With HISS, we obtain for Mg₃PbSe₂Te₂ (space group Fmm2) a cell volume per atom of 32.2 Å^3/atom.
With DFT (r2SCAN), we obtain for Pb2Sn2S3Te (space group Pmm2) (-1.2% uniaxial strain along [100]) a cell volume per atom of 28.0 Å^3/atom.
Calculations on BaVI₄ (space group P2/m) (parallel spins) with rev-vdW-DF2 yield a cell volume per atom of 39.9 Å^3/atom.
With SOGGA11, we obtain for Co₂PtNi (space group P4/mmm) a cell volume per atom of 12.6 Å^3/atom.
Calculations on 1T-vanadium(IV) selenide (0.5 GPa) with rVV10 yield a cell volume per atom of 20.6 Å^3/atom.
Calculations on Sr₂IrInO₆ (space group C2/m) ((001)-plane biaxial strain: -0.75%) with DFT (PBEsol) yield a cell volume per atom of 13.0 Å^3/atom.
With DFT (PBEsol), we obtain for Zr₃O (space group P6₃22) (5 GPa) a cell volume per atom of 16.9 Å^3/atom. In the lab, Zr3O (R-3c) at ambient pressure shows a volume of 17.83 Å³/atom (diffraction).
Calculations on Al₂WO₆ (space group P-31m) with hybrid DFT (HSE06) yield a cell volume per atom of 9.3 Å^3/atom.
With PET-OMat-S+D3(BJ) (machine-learned potential), we obtain for hafnium(IV) selenide (space group R-3m) a cell volume per atom of 24.5 Å^3/atom.
Calculations on La₂Y₃PdPt (space group P-1) ((001)-plane biaxial strain: +0.75%) with DFT (PBEsol) yield a cell volume per atom of 27.2 Å^3/atom.
Calculations on ordered CdSe₀.₅Te₀.₅ (space group Pmn2₁) with DFT (PBEsol) yield a cell volume per atom of 31.1 Å^3/atom.
Calculations on Al₇P₆Sb (space group Cm) (2 GPa) with MACE-MPA-0 (machine-learned potential) yield a cell volume per atom of 21.3 Å^3/atom.
Calculations on Pt3Al (space group Pm-3m) (-1% biaxial strain in the (111) plane) with LAK yield a cell volume per atom of 15.0 Å^3/atom.
Calculations on TiTa₅NiPt (space group Pmm2) with DFT (r2SCAN) yield a cell volume per atom of 16.5 Å^3/atom.
With hybrid DFT (HSE06), we obtain for Li2MgCdSb2 (space group P-4m2) a cell volume per atom of 24.5 Å^3/atom.
With DFT-LDA, we obtain for ZnTiN2 (space group I-42d) a cell volume per atom of 11.5 Å^3/atom.
With DFT (PBEsol), we obtain for In₅N₃As₂ (space group I4/mmm) a cell volume per atom of 17.5 Å^3/atom.
With AM05, we obtain for SrPd₄O₈ (space group R-3m) ((0001)-plane biaxial strain: -3%) a cell volume per atom of 14.5 Å^3/atom.
With PET-OMat-S (machine-learned potential), we obtain for MgIrRhAl (space group F-43m) a cell volume per atom of 14.2 Å^3/atom.
Calculations on Zn₇S₅SeTe (space group R3m) with DFT (r2SCAN) yield a cell volume per atom of 21.2 Å^3/atom.
With WC, we obtain for ordered NiVSi₁.₅Ge₀.₅ (space group P4mm) a cell volume per atom of 12.3 Å^3/atom.
With DFT (PBEsol), we obtain for Ba₂AuN (space group Cmcm) ((001)-plane biaxial strain: -1%) a cell volume per atom of 25.8 Å^3/atom.
Calculations on La₄RuAg₂ (space group C2/m) (6 GPa) with hybrid DFT (HSE06) yield a cell volume per atom of 24.8 Å^3/atom.
Calculations on ordered MgAs₀.₅P₃.₅ (space group P1) with PET-OMAD-S (machine-learned potential) yield a cell volume per atom of 19.7 Å^3/atom.